Computed values

HSE06 run on Zn₃V₂O₈ in P1̄ finished: calculated energy gap = 4.26 eV; vs measured: Zn3V2O8 (Cmce): band gap = 2.96 eV (powder, UV-vis absorption edge with integrating sphere)
HISS run on hexagonal close-packed Al, +1.6% uniaxial deformation along [0001] finished: calculated energy gap = 0.00 eV; vs measured: unstrained Al (phase not stated): band gap = 0 eV (a metal, no gap)
HSEsol run on ScGa₂ in Cmcm finished: calculated energy gap = 0.00 eV
AM05 run on Sr₂PdCu in R3m, -3% equibiaxial strain in (112̄0), other strain components zero finished: calculated energy gap = 0.00 eV
HSE12 run on Ni2PbO4 in Fd-3m (remark: doubtful) finished: calculated energy gap = 1.44 eV
HSE06 run on TiZr₂MoN₄ in P3m1 finished: calculated energy gap = 0.00 eV
HSE12s run on VHf₂MoC₄ in Pmmm finished: calculated energy gap = 0.00 eV
HSE06 run on ordered Ba₀.₇₅Sr₀.₂₅ in P4/mmm finished: calculated energy gap = 0.00 eV
HSE06 run on InGa₄N₂As₃ in R3m finished: calculated energy gap = 0.00 eV
HISS run on Ti5Ru3 in P4/mmm finished: calculated energy gap = 0.00 eV
LDA run on In3GaAl2Sb6 in Pmm2 finished: calculated energy gap = 0.24 eV
HSE06 run on MnAl₂S₂Se₂ in P1 finished: calculated energy gap = 3.36 eV